wurtzite AlN (space group P63mc) by SevenNet-0 (machine-learned potential) → lowest optical phonon frequency at Γ (imaginary shown as negative) 221.1 cm^-1
monoclinic Ba2BiTaO6, -1% isotropic strain within the (100) plane by PBEsol → maximum first-shell Bi–neighbour separation r_max 2.360 Å, out-of-plane strain ε⊥ for the (100) orientation 0.691 %
Mn2PdCdSb2 (space group Pm) by vdW-DF2 (remark: doubtful: the cells may differ in a second way, such as a distortion that only some of them made, so their differences needn't come from the stated change) → DOS near EF (about ±0.4 eV) 0.556 states/eV per atom, degree of spin polarisation around EF -6.43 %, largest local magnetic moment (spin contribution) 3.977 Bohr magnetons
LiCuClBr (space group R3m) by PET-MAD-S 1.6 (machine-learned potential) → mean atomic volume 21.7 Å^3/atom
Si5GeP8 (space group Pm) by PET-OMAD-S (machine-learned potential) (remark: without LO-TO splitting) → highest phonon wavenumber at q = 0 (without LO–TO splitting) 546 cm^-1
HfCo (space group Pm-3m), in the TiCo lattice by r2SCAN → DOS near EF (about ±0.2 eV) 0.433 states/eV per atom, mean Fermi speed 6.387 10⁵ m/s, largest local magnetic moment (spin contribution) 1.137 Bohr magnetons
SnGeSi4 (space group P3m1), uniaxial strain ∥ [1-100]: +1.5%, transverse dimensions constant by GFN1-xTB (tight binding) → lowest optical phonon frequency at Γ (imaginary shown as negative) 44.03 cm^-1
SbBN2 (space group C2/m) by PET-OMAD-S (machine-learned potential) (remark: doubtful: it includes the strain energy of another functional's geometry) → formation enthalpy -0.07 eV atom⁻¹
2H-molybdenum(IV) telluride, +2% isotropic strain within the (0001) plane by rev-vdW-DF2 → mean atomic volume 26.1 Å^3/atom; vs lab value: unstrained MoTe2 (P63/mmc): volume 24.96 Å³/atom (diffraction)
BaSnF6 (barium hexafluorostannate) (space group R-3) by PBEsol → average electron effective mass 0.79 m_e
B2 NiMn (space group Pm-3m) by PBE → DOS near EF (about ±0.2 eV) 0.707 states/eV per atom, mean Fermi speed 3.918 10⁵ m/s, degree of spin polarisation around EF -48.23 %, largest local magnetic moment (spin contribution) 3.861 Bohr magnetons
LiO4Br, freestanding sheet by revPBE → EA 4.20 eV
CuAu-ordered GaP0.5As0.5 by GFN1-xTB (tight binding) → C44 41.55 GPa, Poisson's ratio (Hill) 0.273, empirical Vickers hardness estimate 5.066 GPa, polycrystalline longitudinal sound velocity 4.946 km s⁻¹, transverse sound velocity vt of the polycrystalline aggregate 2.763 km s⁻¹, Debye temperature from elastic constants 321.2 K
GaSb (space group I-4m2), -0.75% uniaxial strain along [110] by PET-MAD-S 1.6 (machine-learned potential) → energy difference ΔE with respect to the unstrained lattice 0.452 meV/atom, uniaxial normal stress (compression negative) -0.798 GPa
TaMoW2 (space group F-43m) by rev-vdW-DF2 → lowest optical phonon frequency at Γ (imaginary shown as negative) 170.3 cm^-1
ordered AlAs0.5Sb0.5 (space group Cm), Cm ordered phase, 61% dissimilar pairs by PET-OMAD-S (machine-learned potential) → mean atomic volume 25.9 Å^3/atom